Simulation summary

O3-type NaCoO2(11-20) slab, film thickness 8.7 Å
functional: HSE06 hybrid DFT
computed minimum direct band gap: 2.615 eV

CsLiS in P63/mmc, (11-20) surface, 8.5 Å film
functional: DFT (PBEsol)
computed minimum direct band gap: 2.131 eV

ordered In0.25Ga0.25Al0.5N in No. 156
functional: HSE06@PBE
computed minimum direct band gap: 2.268 eV

As2 Ga1 Li1 Na2(110) slab in No. 64, film thickness 13.9 Å
functional: PBE0@PBE
computed minimum direct band gap: 1.988 eV

anti-Ruddlesden–Popper Ca4As2O in No. 139
functional: DFT (PBEsol)
computed minimum direct band gap: 1.335 eV

Pt3 S2 Se6 Sn1 in No. 10, nanosheet, 1-layer
functional: rev-vdW-DF2
computed minimum direct band gap: 1.135 eV

KLaHf2O6 in I-42m
functional: HSE06 hybrid DFT
computed minimum direct band gap: 5.750 eV

hexagonal CdTe(10-10) slab, film thickness 16.2 Å
functional: HSE06@PBE
computed minimum direct band gap: 1.687 eV
experiment: CdTe (P63mc): band gap = 1.47 eV (film, UV-Vis absorption)

ordered MoS1.5Se0.5 in No. 11, nanosheet, 1-layer
functional: HSE06@PBE
computed minimum direct band gap: 2.279 eV

BiSbSe3 in R3m, sheet, 3 layers
functional: HSE06 hybrid DFT
computed minimum direct band gap: 0.557 eV

ordered GaAs0.2Sb0.8(100) slab in No. 44, film thickness 6.5 Å
functional: WC
computed minimum direct band gap: 0.388 eV
experiment: bulk GaAs0.2Sb0.8 (alloy, F-43m): band gap = 0.68 eV (polycrystal, 300 K, optical)

I1 Li1 O4 in No. 88, nanosheet, 1-layer
functional: PBE0@PBE
computed minimum direct band gap: 5.793 eV

S2 Si1, (110)-oriented film, approx. thickness 14 Å, O instead of the outermost S
functional: HSE06 hybrid DFT
computed minimum direct band gap: 4.338 eV

rock-salt MgSe in No. 225
functional: HSE06@PBE
computed minimum direct band gap: 3.545 eV
experiment: MgSe (zinc blende, F-43m): band gap = 4.05 eV (300 K)

ordered Sb2Se1.5Te1.5 in No. 8
functional: r²SCAN+rVV10
computed minimum direct band gap: 0.241 eV

Cd1 S1, (11-20)-oriented film, approx. thickness 8 Å, Se instead of the outermost S
functional: HSE06@PBE
computed minimum direct band gap: 2.576 eV

O2 Te1(001) slab in No. 96, film thickness 5.6 Å
functional: HSE06@PBE
computed minimum direct band gap: 2.227 eV
experiment: bulk O2 Te1 (alpha-O2 Te1 (paratellurite), P41212): smallest direct gap = 3.79 eV (powder, diffuse reflectance spectroscopy)

romarchite (SnO), nanosheet, 3-layer
functional: DFT-LDA
computed minimum direct band gap: 1.724 eV
experiment: bulk SnO (P4/nmm): smallest direct gap = 2.27 eV

HfO2, (100) film, about 9 Å thick, with Sn for the outermost Hf
functional: HSE06 hybrid DFT
computed minimum direct band gap: 2.187 eV

Ba2 La1 O6 Ta1 in No. 12
functional: HSE06@PBE
computed minimum direct band gap: 5.612 eV

wurtzite AlP(10-10) slab, film thickness 10.0 Å
functional: HSE06@PBE
computed minimum direct band gap: 2.727 eV
experiment: bulk AlP (F-43m): smallest direct gap = 3.6 eV (298 K)

vacancy-ordered double perovskite Cs2SnCl6(110) slab in No. 225, film thickness 11.0 Å
functional: PBEsol+D3(BJ)
computed minimum direct band gap: 2.604 eV
experiment: bulk Cs2SnCl6 (cubic vacancy-ordered perovskite, Fm-3m): optical gap = 4.4 eV (powder, optical absorption)

Cl1 F1 O1 Pb2(110) slab in No. 67, film thickness 10.6 Å
functional: HSE06 hybrid DFT
computed minimum direct band gap: 3.761 eV

Ba2LaSbO6 in C2/m
functional: DFT (PBEsol)
computed minimum direct band gap: 3.957 eV